Computed values

Compound, Symmetry, Case, Method, Theoretical electronic band gap [eV], measured
Na6SnWO8 (sodium tin tungsten oxide), P2, (001) plane strained biaxially by -1.2%, r²SCAN, 3.1, -
Bi2InGaO6 (bismuth indium gallium oxide), P-6m2, under an applied pressure of 6 GPa, HSE06@PBE, 2.3, -
intermetallic RuCoNi2, R3m, -, GGA-PBEsol, 0.0, -
ordered Si0.5Ge0.5, P3m1, -, GW (G0W0@PBE), 0.9, "Si0.5Ge0.5 (alloy, amorphous): optical gap = 1.45 eV (film, hydrogenated a-Si,Ge:H, about 50 at.% Ge, glow discharge, Tauc plot)"
Sc2InAlN4 (scandium indium aluminum nitride), Pmmm, -, GGA-PBEsol, 0.8, -
HgCl, I4/mmm, -, HSE, 3.3, band gap = 3.5 eV
MnNbAs2 (manganese niobium arsenide), P-3m1, -, PW91, 0.0, -
rocksalt AgCl, -, lattice parameters set to NaCl values, GW (G0W0@LDA), 2.4, "unstrained AgCl (rock-salt, Fm-3m): band gap = 3.2 eV (300 K, indirect)"
Ni2AlSb (nickel aluminum antimonide), P4mm, (100) plane strained biaxially by -3%, GGA-PBEsol, 0.0, -
Cd2ZnTe3 (cadmium zinc telluride), P3m1, "ordering with P3m1 symmetry, 33% of pairs unlike", HSE06@PBE, 1.3, -
In3GaSe3S, P3m1, -3% biaxial strain in the (0001) plane, PBE+D3, 1.0, -
VN (vanadium nitride), P4/nmm, under an applied pressure of 2 GPa, r²SCAN, 0.0, "VN (NaCl type, Fm-3m) at ambient pressure: band gap = 0 eV (a metal, no gap)"
GeHfO4, P-421m, -, r²SCAN, 3.3, -
HfZr2TiO8, C222, -, PBEsol0, 5.3, -
BaSrZr2O6 (barium strontium zirconium oxide), P4/mmm, -, HSE, 4.8, -
Ba2HgAl2O6 (barium mercury aluminum oxide), R-3m, -, HSE06@PBE, 2.5, -
InGaO3 (indium gallium oxide), R-3, [11-20] axis strained uniaxially by -4.5%, HSE06@PBE, 3.0, "unstrained InGaO3 (β-Ga2O3 type, C2/m): band gap = 3.3 eV (approximate)"
ordered Cd0.5Zn0.5O, P3m1, under +1.5% shear between [0001] and [1-100], PBE0, 2.0, -
BaSrZrSnO6, F-43m, -, GGA-PBEsol, 4.3, -
Ge4PbSe3Te2, R3m, (0001) plane strained biaxially by +1.2%, r²SCAN, 0.7, -
Bi2GeTe4, R-3m, under an applied pressure of 4.5 GPa, vdW-DF-cx, 0.3, Bi2GeTe4 (R-3m) at ambient pressure: band gap = 0.18 eV
CdZnSeS, I212121, -, rev-vdW-DF2+U, 1.1, "Cd0.5Zn0.5S0.5Se0.5 (wurtzite, P63mc): band gap = 2.43 eV (film, 300 K, optical transmission)"
ordered Co2Si0.75Ge0.25, Pm, [010] axis strained uniaxially by -3%, GGA-PBEsol, 0.0, -
wurtzite GaP, -, -, HSE, 2.0, "GaP (P63mc): band gap = 2.19 eV (nanostructure, film, 10 K, photoluminescence excitation)"
zinc-blende CdTe, F-43m, +1% uniaxial strain along [001], GGA-PBE, 0.6, unstrained CdTe (F-43m): band gap = 1.45 eV (298 K)
Li2BiNbO6 (lithium bismuth niobium oxide), R-3, -, GGA-PBE, 1.5, -
LiPtF6 (lithium platinum fluoride), R-3, (0001) plane strained biaxially by -0.75%, rSCAN, 0.0, -
TaW3Ag, Cm, +1% uniaxial strain along [001], GGA-PBE, 0.0, -
BiBr (bismuth bromide), C2/m, -, r²SCAN+D4, 0.9, -
ordered Zr0.5Ti0.5Si2, C2/m, "(010)-plane biaxial strain: +1%, cell clamped out of plane", GGA-PBEsol, 0.0, -
Li2ZrMoO6 (lithium zirconium molybdenum oxide), R3, -, PBE0@PBE, 5.2, -
BiSbSeTe2, P21/m, "(010)-plane biaxial strain: +2.4%, cell clamped out of plane", HSE06+D3(BJ), 0.4, -